{"formula": "Li2Ti6O13", "sg": "C2/m", "xc": "vdW-DF2", "computed largest eigenvalue gap in the neighborhood of the Fermi level [eV]": 2.992, "computed electronic gap between occupied and empty levels [eV]": 2.992, "experiment": "band gap = 3.52 eV (powder)"}
{"formula": "GaAl2BAs4", "sg": "R3m", "xc": "LDA", "computed largest eigenvalue gap in the neighborhood of the Fermi level [eV]": 0.254, "computed electronic gap between occupied and empty levels [eV]": 0.254}
{"formula": "HMnNiO3", "sg": "Cmc21", "case": "neutral V_{Ni} center, 24-atom cell", "xc": "r2SCAN", "computed largest eigenvalue gap in the neighborhood of the Fermi level [eV]": 0.689, "computed electronic gap between occupied and empty levels [eV]": 0.000}
{"formula": "SrPbTeO6", "sg": "P312", "xc": "evGW0@r2SCAN", "computed largest eigenvalue gap in the neighborhood of the Fermi level [eV]": 3.826, "computed electronic gap between occupied and empty levels [eV]": 3.826}
{"formula": "K2LiSb", "sg": "Cmcm", "case": "Na_{Li} center, 1 in 8", "xc": "HISS", "computed largest eigenvalue gap in the neighborhood of the Fermi level [eV]": 1.409, "computed electronic gap between occupied and empty levels [eV]": 1.409}
{"formula": "Bi2Ge3O9", "sg": "P63/m", "xc": "r2SCAN+D3(BJ)", "computed largest eigenvalue gap in the neighborhood of the Fermi level [eV]": 3.702, "computed electronic gap between occupied and empty levels [eV]": 3.702}
{"formula": "Sb2Se2Te", "sg": "R3m", "case": "Hg_{Sb} center (next to 3 Se and 3 Te), 1 in 14", "xc": "HSE06+D3(BJ)", "computed largest eigenvalue gap in the neighborhood of the Fermi level [eV]": 0.430, "computed electronic gap between occupied and empty levels [eV]": 0.000}
{"formula": "ScInN2", "sg": "P-4m2", "xc": "DD-r2SCANH", "computed largest eigenvalue gap in the neighborhood of the Fermi level [eV]": 2.631, "computed electronic gap between occupied and empty levels [eV]": 2.631}
{"formula": "B-type scandium sesquioxide", "sg": "C2/m, #12", "case": "sodium at the scandium position (site 3 of 3), 1 in every 12 substituted", "xc": "LAK", "computed largest eigenvalue gap in the neighborhood of the Fermi level [eV]": 3.129, "computed electronic gap between occupied and empty levels [eV]": 0.398, "experiment": "undoped Sc2O3 (cubic, Ia-3): band gap = 6.0 eV"}
{"formula": "molybdic anhydride (MoO3)", "sg": "P1", "case": "neutral V_{O} center (site 3 of 12), 32-atom cell", "xc": "LAK", "computed largest eigenvalue gap in the neighborhood of the Fermi level [eV]": 1.844, "computed electronic gap between occupied and empty levels [eV]": 0.317, "experiment": "undoped MoO3 (orthorhombic alpha-MoO3, Pnma): band gap = 3.2 eV"}
{"formula": "Hf2S3Se", "sg": "P3m1", "xc": "HSE06+D3(BJ)", "computed largest eigenvalue gap in the neighborhood of the Fermi level [eV]": 1.364, "computed electronic gap between occupied and empty levels [eV]": 1.364}
{"formula": "BSe", "case": "Ga substituting for B in a sheet, 1 in 32", "xc": "PBEsol", "computed largest eigenvalue gap in the neighborhood of the Fermi level [eV]": 2.730, "computed electronic gap between occupied and empty levels [eV]": 2.730}